When TaAu4 [I4/mmm] is calculated with DFT (r2SCAN), the lattice constant a is 2.928 Å and the lattice constant c is 20.39 Å.
When the (11-20) face of YGaGe [P3m1] (8.2-Å-thick slab) is calculated with DFT-PBEsol (remark: doubtful: the cells may differ in a second way, such as a distortion that only some of them made, so their differences needn't come from the stated change), the surface energy is 1.0 J/m².
When a Ni-on-Cu substitution in Y2CuAl3 [P3m1] (1/4 substitution) is calculated with DFT-PBEsol, the density of states within about 0.4 eV of the Fermi level is 0.589 states/eV per atom.
We ran DFT (r2SCAN) on a Pb-on-Ta substitution in Ta2Sn [I4/mmm] (1/18 substitution) and found that its substitution energy is 2.7 eV.
When Cu substituting for Mg in MgLa3Bi5 [P63/mcm] (1 in 4) is calculated with DFT (r2SCAN), the density of states within about 0.4 eV of the Fermi level is 0.573 states/eV per atom.
We ran optB88-vdW on YTiIr2Al [I-4m2] and found that its density of states within about 0.4 eV of the Fermi level is 0.745 states/eV per atom.
We ran DFT (LDA) on Mg6ZnInGa [P-62c] and found that its volume is 20 Å³ per atom.
When the (1 1 0) face of BaGeAs2 [I-42d] (13.2-Å-thick slab) is calculated with r²SCAN+D3(BJ)-ATM, the electron affinity is 3.1 eV.
We ran DFT-PBEsol on the (11-20) face of RuRhCoAl [P3m1] (6.8-Å-thick slab) and found that its density of states within about 0.2 eV of the Fermi level is 1.155 states/eV per atom, its spin polarisation near the Fermi level is -21.14 % and its largest spin moment on one atom is 1.891 μB.
When HCdOF [Pmn21] is calculated with r²SCAN+rVV10, the volume is 11 Å³ per atom.
When a neutral Pb vacancy in RbPb2Br5 [I4/mcm] (32-atom supercell) is calculated with hybrid DFT (HSE06), the calculated widest gap near the Fermi level is 2.309 eV and the calculated gap between filled and empty levels is 2.309 eV. Measurements on undoped RbPb2Br5 (I4/mcm) find an optical gap of 3.42 eV (polarized optical absorption edge).
We ran r²SCAN50 on CaTaNO2 [I4/mcm] and found that its calculated band gap is 5.0 eV. Experimentally, CaTaNO2 (orthorhombic perovskite, Pnma) has a band gap of 2.4 eV (powder, diffuse reflectance).